{"formula": "LiHg2GaS4", "sg": "I-4", "xc": "r²SCAN+rVV10", "bulk modulus K [GPa]": 55}
{"formula": "Ca2H3Cl", "sg": "P-3m1", "case": "(10-12) surface", "xc": "r2SCAN", "surface energy [J/m²]": 0.5}
{"formula": "B2 RuZr", "xc": "r2SCAN", "enthalpy of formation [eV atom⁻¹]": -0.7, "measured": "formation enthalpy = -150 kJ/mol (calorimetry)"}
{"formula": "Ta2CuO6", "sg": "P42/mnm, tetragonal", "xc": "r2SCAN", "volume [Å3/atom]": 11}
{"formula": "orthorhombic SnMgN2", "xc": "the RPA on the volume (on r²SCAN's orbitals)", "RPA equilibrium volume [Å3/atom]": 13.86}
{"formula": "Ni4CaB", "sg": "P6/mmm, hexagonal", "xc": "PBEsol", "enthalpy of formation [eV atom⁻¹]": -0.3}
{"formula": "TaMn2B4", "sg": "Immm", "case": "(110) surface", "xc": "r2SCAN", "surface energy [J/m²]": 2.5}
{"formula": "Zn4NiZr", "sg": "Cmcm, orthorhombic", "case": "(1 5 0) surface plane, no spin", "xc": "r2SCAN", "work function φ [eV]": 4.1}
{"formula": "Sb2TeS2", "sg": "C2/m, monoclinic", "case": "(1 0 1) surface plane", "xc": "r²SCAN+rVV10", "surface energy [J/m²]": 0.2}
{"formula": "Ba4P2O", "sg": "Cmce", "xc": "r2SCAN", "magnetization M [μB/atom]": 0.0}
{"formula": "AuCa2Si2", "sg": "Immm, orthorhombic", "xc": "r2SCAN", "magnetization M [μB/atom]": 0.0}
{"formula": "Na3Fe(BO3)2", "sg": "P21/c", "xc": "r²SCAN+U", "volume [Å3/atom]": 11}
{"formula": "SrRbBr3", "sg": "Cmcm, orthorhombic", "xc": "r2SCAN", "enthalpy of formation [eV atom⁻¹]": -2.3}
{"formula": "CoCrO4", "sg": "Cmcm", "case": "double counting: following, bands: pbesol, kelvin: 600", "xc": "PBEsol+DMFT at 600 K with no U on the anions, paramagnetic", "gap in the paramagnetic DMFT spectral function [eV]": 1.55, "largest long-time local moment (z component, paramagnetic DMFT) [Bohr magnetons]": 2.74, "largest equal-time local moment along one axis in DMFT [Bohr magnetons]": 2.80}
{"formula": "Zn2Ag9K", "sg": "I41/amd, tetragonal", "case": "(2 1 1) surface plane", "xc": "r2SCAN", "surface energy [J/m²]": 0.8}
{"formula": "BeMgSi2P4", "sg": "I-4, tetragonal", "xc": "r²SCAN+rVV10", "density [g/cc]": 2.37, "E_compound − E_competing phases [meV/atom]": 54, "cohesive energy (E_coh) [eV atom⁻¹]": 4.12}
{"formula": "CoFe6Ge", "sg": "R-3m, rhombohedral", "xc": "r2SCAN", "enthalpy of formation [eV atom⁻¹]": -0.1}
{"formula": "Ti2HfC", "sg": "Cmmm, orthorhombic", "case": "(0 1 0) surface plane", "xc": "r2SCAN", "work function φ [eV]": 3.2}
{"formula": "KBaP", "sg": "P-62m", "xc": "AFQMC on cohesion (against r²SCAN)", "auxiliary-field quantum Monte Carlo correction to the cohesive energy [eV atom⁻¹]": -0.06}
{"formula": "YBO3", "sg": "Pnma", "case": "(101) surface", "xc": "r2SCAN", "valence band maximum below the vacuum level [eV]": 5.9}
{"formula": "Ca3Cu4Ge4", "sg": "Immm", "xc": "r2SCAN", "density [g/cc]": 5.57, "E_compound − E_competing phases [meV/atom]": 40, "cohesive energy (E_coh) [eV atom⁻¹]": 3.82, "DOS(EF) [per eV per atom]": 0.44}
{"formula": "ZrNbGa", "sg": "P63/mmc", "case": "(11-20) surface", "xc": "r2SCAN", "surface energy [J/m²]": 2.0}
{"formula": "rock-salt BaS", "xc": "diffusion Monte Carlo on cohesion (with LDA's fixed nodes)", "cohesive energy E_coh from diffusion quantum Monte Carlo [eV atom⁻¹]": 4.80, "measured": "cohesive energy = 218 kcal/mol"}
{"formula": "CoZr3", "sg": "Cmcm, orthorhombic", "case": "(0 4 1) surface plane", "xc": "r2SCAN", "work function φ [eV]": 3.5}
{"formula": "Nb12Li7O24", "sg": "P-1, triclinic", "xc": "r2SCAN", "volume [Å3/atom]": 11}
{"formula": "Rh6CaGe3Sb", "sg": "P-6m2, hexagonal", "xc": "r2SCAN", "density [g/cc]": 9.32, "E_compound − E_competing phases [meV/atom]": 22, "cohesive energy (E_coh) [eV atom⁻¹]": 5.09, "DOS(EF) [per eV per atom]": 0.32}
{"formula": "BeLiKF4", "sg": "P63, hexagonal", "xc": "diffusion Monte Carlo on cohesion (with LDA's fixed nodes, against r²SCAN)", "diffusion Monte Carlo correction to the cohesive energy [eV atom⁻¹]": 0.00}
{"formula": "Ga4Mn3", "sg": "C2/m, monoclinic", "xc": "PBEsol+DMFT at 600 K with a fixed double counting, paramagnetic", "gap in the paramagnetic DMFT spectral function [eV]": 0.0, "largest equal-time local moment along one axis in DMFT [Bohr magnetons]": 3.23, "largest long-time local moment (z component, paramagnetic DMFT) [Bohr magnetons]": 2.90}
{"formula": "SnAu2Pd5", "sg": "I4/mmm, tetragonal", "xc": "the RPA on formation and cohesion (on r²SCAN's orbitals)", "E_coh (RPA) [eV atom⁻¹]": 3.82}
{"formula": "Mn2TiB4", "sg": "Immm, orthorhombic", "xc": "PBEsol+DMFT at 600 K with a fixed double counting, paramagnetic", "gap in the paramagnetic DMFT spectral function [eV]": 0.0, "largest equal-time local moment along one axis in DMFT [Bohr magnetons]": 2.46, "largest long-time local moment (z component, paramagnetic DMFT) [Bohr magnetons]": 1.67}
{"formula": "KZnAsO4", "sg": "I-4", "xc": "AFQMC on the volume (with the RPA's size correction)", "AFQMC bulk modulus [GPa]": 46.3, "volume from auxiliary-field quantum Monte Carlo [Å3/atom]": 17.13, "relative AFQMC correction to the equilibrium volume [%]": 0.3}
{"formula": "Sr5Nb4O15", "sg": "P-3c1", "xc": "GW (G0W0 from r²SCAN)", "calculated bandgap [eV]": 4.9, "measured": "optical gap = 4.04 eV (at an unstated temperature, from the onset of diffuse reflectance, on a powder)"}